At the MS-B86bl level, La8Cu2Ag (C2/m) (-2.4% biaxial strain in the (010) plane, other dimensions held) shows a near-Fermi-level density of states (DOS, window half-width ≈ 0.4 eV) of 1.020 states/eV per atom.

At the DFT-PBEsol level, Au2Cr (I4/mmm) (+1.2% [001] uniaxial strain) shows a near-Fermi-level density of states (DOS, window half-width ≈ 0.4 eV) of 0.685 states/eV per atom, a largest on-site spin moment of 3.349 μ_B, an orbital contribution to the magnetic moment of the most magnetic element of -0.043 μ_B, a strain energy per atom of 0.924 meV/atom and an axial stress under uniaxial loading (tensile positive) of 1.674 GPa.

According to DFT-r2SCAN, Ti8SiGeC4S2 (Imm2) (at 16 GPa) has a near-Fermi-level density of states (DOS, window half-width ≈ 0.4 eV) of 0.316 states/eV per atom.

At the DFT-PBEsol level, Mn3C (Pnma) shows a near-Fermi-level density of states (DOS, window half-width ≈ 0.4 eV) of 1.127 states/eV per atom.

At the BLYP level, Nb2W3TiC6 (P4mm) shows a near-Fermi-level density of states (DOS, window half-width ≈ 0.4 eV) of 0.436 states/eV per atom.

At the DFT-PBEsol level, PtNi (R-3m) (spins alternating (0001) planes) shows a near-Fermi-level density of states (DOS, window half-width ≈ 0.4 eV) of 1.782 states/eV per atom, a largest on-site spin moment of 0.425 μ_B and a total energy minus that of the run with ferromagnetic starting moments of 46.33 meV per Ni atom. Measurements on Ni0.5Pt0.5 (alloy, Fm-3m) find an ordered moment of 0.28 μB (for Ni, magnetic diffuse neutron scattering).

According to DFT-PBEsol, Bi2U (Pnma) has a near-Fermi-level density of states (DOS, window half-width ≈ 0.4 eV) of 2.400 states/eV per atom, a spin polarisation in the vicinity of the Fermi level of 82.90 %, a Voigt–Reuss–Hill shear modulus of 30.05 GPa, an aggregate Young's modulus Y (VRH) of 78.41 GPa, a largest on-site spin moment of 2.112 μ_B and a ν (Hill average) of 0.305. Experiment gives Bi2U (phase not stated) an ordered moment of 2.1 μB (for U, 78 K, neutron diffraction).

At the DFT-PBEsol level, Ni2UGe2 (I4/mmm) (+3% (100) biaxial strain, out-of-plane dimension fixed) shows a near-Fermi-level density of states (DOS, window half-width ≈ 0.4 eV) of 1.786 states/eV per atom, a largest on-site spin moment of 1.972 μ_B, a strain energy per atom of 27.15 meV/atom and a direction-averaged in-plane stress σ_ip (positive for tension) of 8.601 GPa.

According to DFT-PBEsol, Bi2Zr3LuLa4Sb2 (C2) has a near-Fermi-level density of states (DOS, window half-width ≈ 0.4 eV) of 1.216 states/eV per atom.

According to OFR2, Rh2USi2 (I4/mmm) has a near-Fermi-level density of states (DOS, window half-width ≈ 0.4 eV) of 0.775 states/eV per atom and a largest on-site spin moment of 2.021 μ_B. Measurements on it find an ordered moment of 1.96 μB (powder, for U, 4.2 K, neutron diffraction).

At the DFT-PBEsol level, Ti4Zr3HfGe4 (Amm2) (under biaxial strain of -2.4% in the (010) plane) shows a near-Fermi-level density of states (DOS, window half-width ≈ 0.4 eV) of 0.882 states/eV per atom, a strain energy per atom of 21.29 meV/atom and a direction-averaged in-plane stress σ_ip (positive for tension) of -8.208 GPa.

At the DFT (LDA) level, Nb6Cr5Ni (Immm) shows a near-Fermi-level density of states (DOS, window half-width ≈ 0.4 eV) of 0.970 states/eV per atom.